First-principles data

Formula, Space group, System, Method, Remark, Result, lab value
MoMn4Ru, No. 216, -, r2SCAN, -, real part of the dielectric constant at a wavelength of 633 nm 4.7; imaginary dielectric function ε_2(633 nm) 32, -
Pu2O5, No. 15, -, r2SCAN+U, -, calculated E_g (direct) 1.41 eV; calculated E_gap with SO coupling 1.41 eV, -
SrCuScSeS2, No. 63, -, r2SCAN, elastically unstable, second-order elastic constant C11 144 GPa; second-order elastic constant C12 40.6 GPa; second-order elastic constant C13 24.3 GPa; second-order elastic constant C22 93.9 GPa; second-order elastic constant C23 25.3 GPa; second-order elastic constant C33 112 GPa, -
Ca2GeS4, Fddd, -, r2SCAN+rVV10, -, splitting of the top two valence bands 0.27 eV, -
NiRu2Ir3, No. 11, -, r2SCAN, -, electron occupation of the 3d subshell per nickel atom 8.8; normalized first moment of the occupied Ni 3d projected density of states about E_F -2.10 eV; electron occupation of the 4d subshell per ruthenium atom 7.2; normalized first moment of the occupied Ru 4d projected density of states about E_F -3.40 eV; electron occupation of the 5d subshell per iridium atom 7.8; normalized first moment of the occupied Ir 5d projected density of states about E_F -3.92 eV, -
Ag5Zn3, No. 123, -, r2SCAN, -, mean interband ε″ (800–2500 nm) 13, -
C3H8MgN2O6, No. 19, -, r2SCAN+rVV10 shifted to the HSE06 gap, -, n(0) 1.51; ion-clamped dielectric constant 2.28; refractive index at 589 nm 1.52; birefringence in the long-wavelength limit 0.025; birefringence at 589 nm 0.026; Abbe number V_d 60, -
Ba2SrCa3, No. 65, -, r2SCAN, -, unsigned quadrupole coupling constant (QCC) of Sr 8.89 MHz; Sr NQR frequency ν_NQR (highest line) 1.41 MHz, -
C4H16Cd2O15S, C2/c, -, r2SCAN+rVV10, -, main component V_zz of the EFG tensor at Cd -3.81 ×10²¹ V/m²; electric field gradient asymmetry η at the cadmium nucleus 0.39; main component V_zz of the EFG tensor at S -0.31 ×10²¹ V/m²; electric field gradient asymmetry η at the sulfur nucleus 0.50; unsigned quadrupole coupling constant (QCC) of S 0.527 MHz; S NQR frequency ν_NQR (highest line) 0.274 MHz, -
Ba3AgIn, Cmcm, -, r2SCAN+rVV10, -, second-order elastic constant C44 9.7 GPa; second-order elastic constant C55 7.2 GPa; second-order elastic constant C66 9.1 GPa, -
YSbS3, No. 11, -, r2SCAN+rVV10, -, main component V_zz of the EFG tensor at Y -2.92 ×10²¹ V/m²; electric field gradient asymmetry η at the yttrium nucleus 0.41; main component V_zz of the EFG tensor at Sb -15.9 ×10²¹ V/m²; electric field gradient asymmetry η at the antimony nucleus 0.36; unsigned quadrupole coupling constant (QCC) of Sb 209 MHz; Sb NQR frequency ν_NQR (highest line) 61.1 MHz, -
TlFeCr2O8, No. 12, -, r2SCAN+U, -, E_form -1.6 eV atom⁻¹, -
RbTbMo2O8, P-3m1, -, r2SCAN, -, ab-plane effective electron mass 1.2 m_0; effective mass of electrons along the crystallographic c axis 6.5 m_0, -
IrTe8I5, P-1, -, r2SCAN+rVV10 shifted to the HSE06 gap, -, "refractive index (589 nm, nearly ⊥ bc plane) 4.70; refractive index at 589 nm in a direction 39° from the b axis 4.65; RI at 589 nm (27° from the c axis) 5.36", -
C3H3NO2S2, No. 14, -, r2SCAN+rVV10, -, splitting of the top two valence bands 0.00 eV, -
Co2PdNb4Se12, No. 12, -, HSE06, -, calculated VBM–CBM gap 0.0 eV, -
Nb3CrMn2, No. 123, -, r2SCAN, -, "plasma energy ħω_p 5.20 eV; RMS Fermi velocity 6.14 ×10⁵ m/s; interconnect figure of merit ρλ 11.7 ×10⁻¹⁶ Ω m²; ħω_p,min 4.91 eV; largest principal plasma frequency 5.34 eV; resistivity–mean free path product along the best axis 11.3 ×10⁻¹⁶ Ω m²", -
LaCeBr6, No. 38, -, r2SCAN+rVV10, -, distance to the convex hull 10 meV per atom; cohesive energy 4.42 eV atom⁻¹; density 5.17 g cm⁻³, -
Ba2InSbSe5, No. 36, -, r2SCAN+rVV10, -, ⟨q_Bader⟩(Ba) 1.46 e; ⟨q_Bader⟩(In) 1.10 e; ⟨q_Bader⟩(Sb) 1.03 e; ⟨q_Bader⟩(Se) -1.01 e, -
ScHfN2, No. 194, -, r2SCAN, -, "plasma energy ħω_p 4.85 eV; RMS Fermi velocity 6.24 ×10⁵ m/s; interconnect figure of merit ρλ 13.4 ×10⁻¹⁶ Ω m²; ħω_p,min 4.19 eV; largest principal plasma frequency 5.97 eV; resistivity–mean free path product along the best axis 9.22 ×10⁻¹⁶ Ω m²", -
Sc2(CN2)3, No. 167, -, r2SCAN, -, electron occupation of the 3d subshell per scandium atom 1.3; Sc 3d-band center vs. VBM (occupied states) -3.29 eV; electron occupation of the 2p subshell per carbon atom 1.9; C 2p-band center vs. VBM (occupied states) -4.47 eV; electron occupation of the 2p subshell per nitrogen atom 4.0; N 2p-band center vs. VBM (occupied states) -3.08 eV, -
TiV8Mo3, No. 156, -, r2SCAN, -, closest V–V contact distance 2.44 Å; minimum vanadium–molybdenum bond distance d_min 2.84 Å; minimum titanium–vanadium bond distance d_min 2.88 Å, -
Sc4Ni3Au, No. 166, -, r2SCAN, -, wavelength of the reflectance dip 500 nm; reflectance at the local minimum of the reflection spectrum 33 %, -
La3CuSn2, No. 62, 119Sn Mössbauer spectrum, r2SCAN, -, site-averaged isomer shift δ_IS (CaSnO3 or SnO2 reference) 1.83 mm/s, -
ScMg2Pd5, No. 139, -, r2SCAN, -, worst-axis resistivity scaling figure of merit ρ_0 × λ 17.8 ×10⁻¹⁶ Ω m², -
ordered Hf0.5Zr0.5VAs, No. 107, -, r2SCAN, -, Hf 5d partial density of states at the Fermi level per eV per Hf atom 0.59; Zr 4d partial density of states at the Fermi level per eV per Zr atom 0.65; V 3d partial density of states at the Fermi level per eV per V atom 0.70; As 4s partial density of states at the Fermi level per eV per As atom 0.009; As 4p partial density of states at the Fermi level per eV per As atom 0.089, -
Ta2NbRu, No. 123, -, r2SCAN, -, interband part of Im ε(ω) at a photon energy of 0.5 eV 67; interband part of Im ε(ω) at a photon energy of 0.75 eV 57; interband part of Im ε(ω) at a photon energy of 1 eV 46; interband part of Im ε(ω) at a photon energy of 1.25 eV 40; interband part of Im ε(ω) at a photon energy of 1.5 eV 34; interband part of Im ε(ω) at a photon energy of 2 eV 24, -
EuSbO2Br, Cmcm, -, r2SCAN shifted to the HSE06 gap, -, n(0) 2.10; ion-clamped dielectric constant 4.42; refractive index at 589 nm 2.24; birefringence in the long-wavelength limit 0.070; birefringence at 589 nm 0.082; absorption threshold for vertical transitions at α = 1 μm⁻¹ 2.40 eV, -
MnPdAuIn, No. 216, -, r2SCAN, -, real part of the dielectric constant at a wavelength of 633 nm -9.3; imaginary dielectric function ε_2(633 nm) 4.3, -
FeF3, Pm-3m, -, r2SCAN+U, -, atomic volume 14 A^3/atom, FeF3 (R-3c): volume 12.98 Å³/atom (diffraction)
La4ScTe5, No. 166, -, r2SCAN+rVV10, -, main component V_zz of the EFG tensor at Sc -0.05 ×10²¹ V/m²; electric field gradient asymmetry η at the scandium nucleus 0.00; unsigned quadrupole coupling constant (QCC) of Sc 0.266 MHz; Sc NQR frequency ν_NQR (highest line) 0.057 MHz, -
MgFe2NiC, No. 123, -, r2SCAN, -, electron occupation of the 3d subshell per iron atom 6.7; normalized first moment of the occupied Fe 3d projected density of states about E_F -2.61 eV; electron occupation of the 3d subshell per nickel atom 8.8; normalized first moment of the occupied Ni 3d projected density of states about E_F -2.03 eV; electron occupation of the 2p subshell per carbon atom 3.7; normalized first moment of the occupied C 2p projected density of states about E_F -5.18 eV, -